formula & symmetry & system & method & result & observed \\
\hline
TlSbSe2 & R3m & - & r2SCAN, of the electrons alone, at long wavelengths & refr. index 4.090; linear birefringence 0.057 & - \\
hexagonal Li$_{2}$BeSi & P6$_{3}$/mmc & element: Li & r²SCAN & binding energy E$_{b}$ of the least strongly bound lithium atom 1.39 eV; Li extraction potential at the weakest-binding occupied site 1.39 V; V(pristine) − V(with one vacancy) for the most weakly bound Li atom 2.1 Å^3; ΔM$_{tot}$ of the cell on removal of one Li atom 0.00 Bohr magnetons & - \\
hexagonal CaPb$_{2}$P$_{2}$ & P6$_{3}$/mmc & - & r2SCAN+rVV10 & E$_{form}$ -0.58 eV atom⁻¹ & - \\
monoclinic K$_{2}$GaAlTe$_{4}$ & C2 & - & r2SCAN+rVV10 & E$_{form}$ -0.85 eV atom⁻¹ & - \\
tetragonal CsBaLaF$_{6}$ & I4mm & - & r²SCAN & D$_{calc}$ 4.81 g/cc; E$_{hull}$ (compound itself excluded from the hull) 71 meV/atom; atomization energy per atom 5.31 eV atom⁻¹ & - \\
L12 Pt3Sn & Pm-3m & - & LDA & E$_{form}$ -0.39 eV atom⁻¹ & formation enthalpy = -200 kJ/mol (give or take 0.022, at 298 K, by direct calorimetry) \\
rhombohedral PbHfO$_{3}$ (lead hafnate) & R3m & - & r²SCAN & maximum electromechanical coupling coefficient k_t² 14.2 %; maximum longitudinal piezoelectric coefficient d$_{33}$ 25.5 pC/N; largest e$_{33}$ over all crystal orientations 3.71 C/m2; maximum e$_{31}$,f 3.24 C/m2; maximum longitudinal piezoelectric voltage coefficient 53.8 mV m/N; highest thin-film figure of merit for energy harvesting (e31,f²/ε) 24.3 GPa & - \\
NaAuSb & F-43m & - & r²SCAN & E$_{form}$ -0.35 eV atom⁻¹ & - \\
orthorhombic CeThN$_{2}$Te & Cmmm & - & r²SCAN & D$_{calc}$ 8.20 g/cc; E$_{hull}$ (compound itself excluded from the hull) 3 meV/atom; atomization energy per atom 6.29 eV atom⁻¹ & - \\
LiGeSbTe3 & R3m & - & r2SCAN+rVV10 & calculated electronic band gap 0.94 eV & - \\
trigonal P$_{2}$S & P3$_{1}$21 & - & optB86b-vdW & volume 23.3 A^3/atom & - \\
GeICl & Pnma & - & r2SCAN+rVV10 & volume 30.2 A^3/atom & - \\
cubic PtGaAl & F$\bar{4}$3m & - & r²SCAN & integrated solar absorptance A$_{sol}$ of an optically flat surface 19 %; plasmonic FOM (−Re ε/Im ε) at 633 nm 3.46; power reflection coefficient at 633 nm 88 %; visible light transmittance of a film 10 nm thick 54 % & - \\
rhombohedral SiBr$_{3}$ (hexabromodisilane) & R$\bar{3}$ & - & optB86b-vdW & calculated minimum direct band gap 3.95 eV & - \\
Cu4SBr2 & P21 & - & r2SCAN+D4 & magnetic moment 0.00 Bohr magnetons per atom & - \\
orthorhombic K$_{2}$O$_{2}$ (potassium peroxide) & Cmce & - & r²SCAN & electron DOS mass 1.83 mₑ; electron effective mass in the lightest direction 0.75 mₑ; effective electron mass m$_{n}$* in the direction of largest mass 1.95 mₑ; energy of the next band above the CBM at the same k-point, relative to the CBM 1.56 eV; density of states effective mass of holes m$_{dh}$ 9.16 mₑ; m$_{h}$* along the lightest direction 6.39 mₑ & - \\
tetragonal Li$_{5}$Al$_{3}$Si$_{2}$P$_{2}$ & P$\bar{4}$m2 & carriers: holes & a calculation of masses (PBEsol's bands fitted to HSE06's, with spin-orbit coupling) & assured valence-band Fermi surface complexity factor N$_{v}$*K* from HSE06 3; minimum vertical separation between the two highest valence bands near the VBM (HSE06) 0.02 eV & - \\
tetragonal Rb$_{2}$PbBr$_{6}$ & I4/m & - & r2SCAN+rVV10 & magnetic moment 0.00 Bohr magnetons per atom & - \\
NbMoSe & P4/nmm & - & r2SCAN+D4 & E$_{form}$ -0.30 eV atom⁻¹ & - \\
LiSn2Sb2Te & R-3m & - & r²SCAN & E$_{form}$ -0.29 eV atom⁻¹ & - \\
KCl (potassium chloride) & - & - & HSE06 & calculated electronic band gap 6.60 eV & band gap = 8.69 eV \\
orthorhombic KCaTaS$_{4}$ & Pnma & - & r2SCAN+rVV10 & calculated Kane parameter E$_{p}$ for the transition across the lowest direct bandgap 0.47 eV & - \\
tetragonal CsSnBr$_{2}$Cl & P4/mmm & - & r2SCAN+rVV10 with independent particles and HSE06's gap & high-frequency dielectric constant ε$_{∞}$ in the independent-particle approximation 6.10; polarization-dependent absorption edge shift 0.36 eV; absorption coefficient at 589 nm 12.05 per μm & - \\
orthorhombic Nb$_{2}$SnSb$_{3}$ & Fmm2 & - & r2SCAN+rVV10 & magnetic moment 0.00 Bohr magnetons per atom & - \\